PET-OMat-S (machine-learned potential) gives Zr3WO8 (P1) a volume of 12.0 Å³ per atom. PET-MAD-S 1.6 (machine-learned potential) gives InGaSb2 (Cm) a volume of 32.0 Å³ per atom. optB86b-vdW predicts that rhombohedral carbon (R-3m, #166) has a volume of 9.0 Å³ per atom. Measurements on C (Fd-3m) find a volume of 5.67 Å³/atom (303 K, diffraction). CHGNet 0.3.0+D3(BJ) (machine-learned potential) predicts that tetragonal zirconium titanate (I4_1/a, #88) has a volume of 10.9 Å³ per atom.